{"compound": "chalcopyrite AgGaTe₂", "method": "SCAN+rVV10", "average volume per atom [Å3/atom]": 29.9, "expt.": "volume 29.51 Å³/atom (diffraction)"}
{"compound": "Ge2 Pb1 S1 Se1 Te1", "space_group": "I4mm, No. 107", "method": "r2SCAN meta-GGA", "average volume per atom [Å3/atom]": 26.1}
{"compound": "In6N3S2O", "space_group": "C2/m", "method": "DFT (PBEsol)", "average volume per atom [Å3/atom]": 15.8}
{"compound": "Cu2 Sb1", "space_group": "P6₃/mmc, No. 194", "method": "DFT (PBEsol)", "average volume per atom [Å3/atom]": 16.3, "expt.": "Cu2 Sb1 (P4/nmm): volume 16.28 Å³/atom (diffraction)"}
{"compound": "Al4N3P", "space_group": "Pm", "system": "-1.5% biaxial strain in the (001) plane", "method": "DFT (PBEsol)", "average volume per atom [Å3/atom]": 12.3}
{"compound": "Br5 Cd1 Cl1 Ir1 Rb1", "space_group": "P1, No. 1", "method": "r2SCAN meta-GGA", "average volume per atom [Å3/atom]": 33.9}
{"compound": "Cs1 Nb1 O3", "space_group": "R3m, No. 160", "method": "optPBE-vdW", "average volume per atom [Å3/atom]": 15.9, "expt.": "Cs1 Nb1 O3 (P21/c): volume 18.67 Å³/atom (diffraction)"}
{"compound": "N2 Ta1 V1", "space_group": "Pmma, No. 51", "method": "MACE-MPA-0 (machine-learned potential)", "average volume per atom [Å3/atom]": 10.0}
{"compound": "Y4AsBi3", "space_group": "Cmmm", "method": "mBEEF", "average volume per atom [Å3/atom]": 29.6}
{"compound": "B3 C1 Y2", "space_group": "Imm2, No. 44", "method": "DFT-LDA", "average volume per atom [Å3/atom]": 10.8}
{"compound": "As5 Ga1 P2 Sb6", "space_group": "R3m, No. 160", "method": "r2SCAN meta-GGA", "average volume per atom [Å3/atom]": 28.2}
{"compound": "ordered Cu₃Sn₀.₅Ge₀.₅", "space_group": "P6̄m2, No. 187", "method": "r2SCAN+SOC", "average volume per atom [Å3/atom]": 13.2}
{"compound": "As1 Ga3 In1 N3", "space_group": "Cm, No. 8", "method": "HSE06 hybrid DFT", "average volume per atom [Å3/atom]": 14.7}
{"compound": "O2 Se1", "space_group": "Ama2, No. 40", "method": "DFT (PBEsol)", "average volume per atom [Å3/atom]": 14.7, "expt.": "O2 Se1 (P42/mbc): volume 14.75 Å³/atom (286 K, diffraction)"}
{"compound": "ordered Cd₀.₂Hg₀.₈Se₀.₂Te₀.₈", "space_group": "R3m, No. 160", "system": "under biaxial strain of +3% in the (112̄0) plane", "method": "r2SCAN meta-GGA", "average volume per atom [Å3/atom]": 35.4}
{"compound": "ordered Sn₁.₅Ge₁.₅Pb", "space_group": "R3m, No. 160", "method": "rev-vdW-DF2", "average volume per atom [Å3/atom]": 33.0}
{"compound": "Au1 Cu1 Lu10", "space_group": "I4/mmm, No. 139", "system": "uniaxially strained by -1.2% along [001]", "method": "HSE06 hybrid DFT", "average volume per atom [Å3/atom]": 27.7}
{"compound": "Hf2 V1", "space_group": "P4/nmm, No. 129", "method": "PET-OMat-S (machine-learned potential)", "average volume per atom [Å3/atom]": 19.4}
{"compound": "Cu1 Ge1 Ti2", "space_group": "P4/mmm, No. 123", "system": "under biaxial strain of +1% in the (001) plane", "method": "r2SCAN meta-GGA", "average volume per atom [Å3/atom]": 14.8}
{"compound": "ordered HfPtZn₀.₂₅Hg₀.₇₅", "space_group": "P1̄, No. 2", "method": "DFT (PBEsol)", "average volume per atom [Å3/atom]": 18.0}
{"compound": "BeGeN2", "space_group": "I-42d", "method": "DFT-LDA", "average volume per atom [Å3/atom]": 9.1}
{"compound": "Au1 Cu1 Sn1", "space_group": "I4/mmm, No. 139", "system": "under biaxial strain of +1.5% in the (001) plane", "method": "DFT-LDA", "average volume per atom [Å3/atom]": 17.5}
{"compound": "Mn3CrAl2B4", "space_group": "Cm", "method": "r2SCAN meta-GGA", "remark": "doubtful", "average volume per atom [Å3/atom]": 9.0}
{"compound": "Hf1 S3 Sn1 Te1", "space_group": "P3m1, No. 156", "method": "r2SCAN+rVV10", "average volume per atom [Å3/atom]": 25.1}